First-principles data

MACE-MPA-0 (machine-learned potential) run on RuNiAl₂ in Fm3̄m, No. 225 (remark: without LO-TO splitting) finished: maximum zone-center phonon frequency (no LO-TO splitting) = 332 cm^-1
GGA-PBEsol run on ordered AlP₀.₇₅Sb₀.₂₅ in Cm, No. 8, at the lattice parameters of Ga₄P₃Sb (remark: without LO-TO splitting) finished: maximum zone-center phonon frequency (no LO-TO splitting) = 442 cm^-1
MACE-MPA-0 (machine-learned potential) run on ordered ZnS₀.₅Te₀.₅ in R3m, No. 160 (remark: without LO-TO splitting) finished: maximum zone-center phonon frequency (no LO-TO splitting) = 260 cm^-1
GGA-PBEsol run on NaCsGeBr₆ in F4̄3m, No. 216 (remark: without LO-TO splitting) finished: maximum zone-center phonon frequency (no LO-TO splitting) = 217 cm^-1
PET-OMAD-S (machine-learned potential) run on Hg₂ZnS₂Se in I4̄m2, No. 119 (remark: without LO-TO splitting) finished: maximum zone-center phonon frequency (no LO-TO splitting) = 277 cm^-1
GGA-PBE run on LiPbAs in P42/mmc (remark: without LO-TO splitting) finished: maximum zone-center phonon frequency (no LO-TO splitting) = 519 cm^-1
PET-OMat-S (machine-learned potential) run on Al₄SbAs₂P in P4̄2m, No. 111 (remark: without LO-TO splitting) finished: maximum zone-center phonon frequency (no LO-TO splitting) = 380 cm^-1
AM05 run on C, isolated sheet, uniaxial ΔL/L0 = +2% along the in-plane direction orthogonal to a shortest lattice vector (remark: doubtful; without LO-TO splitting) finished: maximum zone-center phonon frequency (no LO-TO splitting) = 1564 cm^-1
DFT-LDA run on GaIn₂As₂Sb in P3m1, No. 156 (remark: without LO-TO splitting) finished: maximum zone-center phonon frequency (no LO-TO splitting) = 245 cm^-1
GGA-PBE run on cubic GaN (remark: without LO-TO splitting) finished: maximum zone-center phonon frequency (no LO-TO splitting) = 517 cm^-1 [measured: highest zone-centre phonon 552 cm⁻¹]
SevenNet-0 (machine-learned potential) run on ordered Sc₀.₅Al₀.₅N in P4/mmm, No. 123, at a pressure of 6 GPa (remark: without LO-TO splitting) finished: maximum zone-center phonon frequency (no LO-TO splitting) = 671 cm^-1
GFN1-xTB (tight binding) run on Ge₂Si in I4̄m2, No. 119, (110) in-plane biaxial strain of -2% (remark: without LO-TO splitting) finished: maximum zone-center phonon frequency (no LO-TO splitting) = 340 cm^-1
PET-OMAD-S (machine-learned potential) run on KNaAl2Te4 in I422, +3% uniaxial strain along [001] (remark: without LO-TO splitting) finished: maximum zone-center phonon frequency (no LO-TO splitting) = 324 cm^-1
GGA-PBE run on HfOSe in F-43m (remark: without LO-TO splitting) finished: maximum zone-center phonon frequency (no LO-TO splitting) = 249 cm^-1
MACE-MPA-0 (machine-learned potential) run on Hf₂ZrSn₃N₈ in P1, No. 1 (remark: without LO-TO splitting) finished: maximum zone-center phonon frequency (no LO-TO splitting) = 697 cm^-1
PET-OMat-S (machine-learned potential) run on Cu₃TaTe₄ in P4̄3m, No. 215 (remark: without LO-TO splitting) finished: maximum zone-center phonon frequency (no LO-TO splitting) = 214 cm^-1
GGA-PBEsol run on wurtzite BP (remark: without LO-TO splitting) finished: maximum zone-center phonon frequency (no LO-TO splitting) = 808 cm^-1 [measured: BP (zinc blende, F-43m): highest zone-centre phonon 794 cm⁻¹ (300 K, Raman scattering)]
MACE-MPA-0 (machine-learned potential) run on MgLaYO₄ in I4mm, No. 107 (remark: without LO-TO splitting) finished: maximum zone-center phonon frequency (no LO-TO splitting) = 732 cm^-1
GGA-PBE run on TiCl₃, isolated sheet (remark: without LO-TO splitting) finished: maximum zone-center phonon frequency (no LO-TO splitting) = 377 cm^-1
PET-OMat-S (machine-learned potential) run on AlB2-type ZrB₂ in P6/mmm, No. 191 (remark: without LO-TO splitting) finished: maximum zone-center phonon frequency (no LO-TO splitting) = 748 cm^-1
PET-OMat-S (machine-learned potential) run on Zn₆SeS₂Te₃ in P31m, No. 157, (0001) in-plane biaxial strain of -1.6% (remark: without LO-TO splitting) finished: maximum zone-center phonon frequency (no LO-TO splitting) = 284 cm^-1
SevenNet-0 (machine-learned potential) run on ThSbTe in P4/nmm, No. 129 (remark: without LO-TO splitting) finished: maximum zone-center phonon frequency (no LO-TO splitting) = 122 cm^-1
GGA-PBEsol run on InAlGa₂As₂Bi₂ in Pm, No. 6 (remark: without LO-TO splitting) finished: maximum zone-center phonon frequency (no LO-TO splitting) = 332 cm^-1
PBE+D3(BJ) run on Nb2S3Se in P3m1 (remark: without LO-TO splitting) finished: maximum zone-center phonon frequency (no LO-TO splitting) = 388 cm^-1